Compound	Symmetry	Case	Theory	Result	expt.
rhombohedral NbKO3	-	at 6 GPa	WC	me* 0.52 m0	-
TiNb2N3 (titanium niobium nitride)	P-6m2, hexagonal	-	DFT-r2SCAN	mean density of states in a window of roughly ±0.2 eV centred on EF 0.381 states/eV per atom; Hill-averaged shear modulus GH 197.2 GPa; Young's modulus E in the Hill approximation 488.0 GPa; elastic stiffness coefficient c11 577.2 GPa; elastic stiffness coefficient c12 184.9 GPa; elastic stiffness coefficient c13 118.9 GPa	-
Be	P63/mmc, hexagonal	at 2.5 GPa	DFT-PBEsol	cell volume per atom 8 Å³/atom	Be (P63/mmc) at ambient pressure: volume 8.11 Å³/atom (diffraction)
AgCs2PCl6	Fm-3m, cubic	-	DFT-r2SCAN	cell volume per atom 27 Å³/atom	-
MoSi2-type Au2Al	I4/mmm, tetragonal	-	DFT-PBE	cell volume per atom 17 Å³/atom	-
Zn3NSb	Pm-3m, cubic	-	PBE+D3(BJ)	cell volume per atom 15 Å³/atom	-
cubic SrCl2	-	+1% (110) biaxial strain	PET-MAD-S 1.6 (machine-learned potential)	cell volume per atom 29 Å³/atom	unstrained SrCl2 (Fm-3m): volume 28.23 Å³/atom (diffraction)
GaAlSb2 (gallium aluminum antimonide)	P-4m2, tetragonal	-	PBEsol+D3(BJ)	cell volume per atom 28 Å³/atom	-
white tin (Sn)	-	at 3 GPa	DFT-r2SCAN	basal-plane resistivity scaling figure of merit (ρ0λ) 8.136 10⁻¹⁶ Ω m²; ρλ along the c-axis 9.135 10⁻¹⁶ Ω m²	-
L12 Pd3Ti	Pm-3m, cubic	-1.6% [001] uniaxial strain	DFT (LDA)	cell volume per atom 14 Å³/atom	unstrained Pd3Ti (Pm-3m): volume 13.94 Å³/atom (diffraction)
InB3N4	P-43m, cubic	+0.75% (001) biaxial strain	PBEsol+D3	me* 0.91 m0	-
CuPt-ordered InAlP2	R3m	-	DFT-PBEsol	cell volume per atom 23 Å³/atom	-